Computed values

Measurements on Sn6Mn6Hf (P6/mmm) find an ordered moment of 2.18 μB (powder, for Mn, 2 K, neutron diffraction). r²SCAN gives hexagonal Sn6Mn6Hf (P6/mmm, hexagonal) a maximum on-site magnetic moment of 3.59 μB, a magnetisation μ_0M of 0.00 T, an absolute value of the spin polarization at E_F of 0.00 % and an energetic preference for ferromagnetism over the lowest-lying alternative ordering of -30 meV per magnetic atom.
r2SCAN+U+rVV10 gives α-CuI2O6 a maximum on-site magnetic moment of 0.74 μB, a magnetisation μ_0M of 0.00 T and an energetic preference for ferromagnetism over the lowest-lying alternative ordering of -1 meV per magnetic atom.
r2SCAN+U gives triclinic GeV2O6 (P-1, triclinic) (remark: the magnetic order is undecided) a maximum on-site magnetic moment of 0.81 μB, a magnetisation μ_0M of 0.25 T and an energetic preference for ferromagnetism over the lowest-lying alternative ordering of 0.0 meV per magnetic atom.
r2SCAN+U+rVV10 gives monoclinic NH10Fe3S2O14 (C2, monoclinic) a maximum on-site magnetic moment of 4.03 μB, a magnetisation μ_0M of 0.00 T and an energetic preference for ferromagnetism over the lowest-lying alternative ordering of -80 meV per magnetic atom.
r2SCAN+U gives Ca3CoMnO6 (C2/c) a maximum on-site magnetic moment of 2.58 μB, a magnetisation μ_0M of 0.00 T and an energetic preference for ferromagnetism over the lowest-lying alternative ordering of -7 meV per magnetic atom.
r2SCAN+U gives Ca2VO3 (Immm) a maximum on-site magnetic moment of 1.61 μB, a magnetisation μ_0M of 0.00 T and an energetic preference for ferromagnetism over the lowest-lying alternative ordering of -154 meV per magnetic atom.
r²SCAN predicts that monoclinic MnSrN2 (P2_1/c, monoclinic) has a maximum on-site magnetic moment of 1.90 μB, a magnetisation μ_0M of 0.00 T and an energetic preference for ferromagnetism over the lowest-lying alternative ordering of -102 meV per magnetic atom.
r²SCAN gives glaserite-type Rb1.5Na0.5RuO4 a maximum on-site magnetic moment of 0.78 μB, a magnetisation μ_0M of 0.00 T and an energetic preference for ferromagnetism over the lowest-lying alternative ordering of -5 meV per magnetic atom.
r²SCAN gives orthorhombic Cu3BaO4 (Cmmm, orthorhombic) a maximum on-site magnetic moment of 0.57 μB and a magnetisation μ_0M of 0.00 T.
r²SCAN gives La2Zn2Cl (R-3m) (remark: the magnetic order is undecided) a maximum on-site magnetic moment of 0.07 μB, a magnetisation μ_0M of 0.06 T and an absolute value of the spin polarization at E_F of 3 %.
r²SCAN predicts that tetragonal Ga3Fe2Mn4 (I4/mmm, tetragonal) has a maximum on-site magnetic moment of 3.61 μB, a magnetisation μ_0M of 0.44 T, an absolute value of the spin polarization at E_F of 11 % and an energetic preference for ferromagnetism over the lowest-lying alternative ordering of -6.9 meV per magnetic atom.
r2SCAN+U predicts that monoclinic V4Ni2O9 (Cc, monoclinic) (remark: the magnetic order is undecided) has a maximum on-site magnetic moment of 1.65 μB, a magnetisation μ_0M of 0.16 T and an energetic preference for ferromagnetism over the lowest-lying alternative ordering of -22 meV per magnetic atom.
r²SCAN predicts that orthorhombic Ni3NaO5 (Pnma, orthorhombic) has a maximum on-site magnetic moment of 1.46 μB, a magnetisation μ_0M of 0.00 T and an energetic preference for ferromagnetism over the lowest-lying alternative ordering of -31 meV per magnetic atom.
r²SCAN gives cubic Rh3Fe5 (Im-3m, cubic) a maximum on-site magnetic moment of 3.30 μB, a magnetisation μ_0M of 2.06 T, an absolute value of the spin polarization at E_F of 43 % and an energetic preference for ferromagnetism over the lowest-lying alternative ordering of 198 meV per magnetic atom.
r²SCAN gives ErFe2Co3 (Cmmm) (remark: 4f moments left out) a maximum on-site magnetic moment of 2.89 μB, a magnetisation μ_0M of 1.38 T, an absolute value of the spin polarization at E_F of 47 % and an energetic preference for ferromagnetism over the lowest-lying alternative ordering of 136 meV per magnetic atom.
r²SCAN predicts that rhombohedral NiNb (R-3m, rhombohedral) (remark: the magnetic order is undecided) has a maximum on-site magnetic moment of 0.56 μB, a magnetisation μ_0M of 0.11 T, an absolute value of the spin polarization at E_F of 5 % and an energetic preference for ferromagnetism over the lowest-lying alternative ordering of 0.0 meV per magnetic atom.
r²SCAN gives trigonal Ga2Fe6B (P-3m1, trigonal) a maximum on-site magnetic moment of 2.42 μB, a magnetisation μ_0M of 1.59 T, an absolute value of the spin polarization at E_F of 36 % and an energetic preference for ferromagnetism over the lowest-lying alternative ordering of 55 meV per magnetic atom.
r²SCAN gives Mn2Al5 (P63/mmc) a maximum on-site magnetic moment of 2.51 μB, a magnetisation μ_0M of 0.00 T, an absolute value of the spin polarization at E_F of 0.00 % and an energetic preference for ferromagnetism over the lowest-lying alternative ordering of -34 meV per magnetic atom.
r²SCAN gives orthorhombic IrFe2 (Cmcm, orthorhombic) a maximum on-site magnetic moment of 3.21 μB, a magnetisation μ_0M of 2.09 T, an absolute value of the spin polarization at E_F of 31 % and an energetic preference for ferromagnetism over the lowest-lying alternative ordering of 76 meV per magnetic atom.
r²SCAN gives tetragonal Al3Co4Ta (I4/mmm, tetragonal) a maximum on-site magnetic moment of 0.77 μB, a magnetisation μ_0M of 0.27 T, an absolute value of the spin polarization at E_F of 45 % and an energetic preference for ferromagnetism over the lowest-lying alternative ordering of 19 meV per magnetic atom.
r²SCAN predicts that tetragonal Pt2Fe (I4/mmm, tetragonal) has a maximum on-site magnetic moment of 3.34 μB, a magnetisation μ_0M of 1.05 T, an absolute value of the spin polarization at E_F of 41 % and an energetic preference for ferromagnetism over the lowest-lying alternative ordering of 13.8 meV per magnetic atom.
r2SCAN+U gives monoclinic TiCrLaCaO6 (Pc, monoclinic) a maximum on-site magnetic moment of 2.37 μB, a magnetisation μ_0M of 0.00 T and an energetic preference for ferromagnetism over the lowest-lying alternative ordering of -11 meV per magnetic atom.
r2SCAN+U gives monoclinic Ni2LiH3P4O14 (Cc, monoclinic) (remark: the magnetic order is undecided) a maximum on-site magnetic moment of 1.74 μB, a magnetisation μ_0M of 0.18 T and an energetic preference for ferromagnetism over the lowest-lying alternative ordering of 0.0 meV per magnetic atom.
r²SCAN gives Fe2Be (I4/mcm) a maximum on-site magnetic moment of 2.67 μB, a magnetisation μ_0M of 1.87 T, an absolute value of the spin polarization at E_F of 34 % and an energetic preference for ferromagnetism over the lowest-lying alternative ordering of 178 meV per magnetic atom.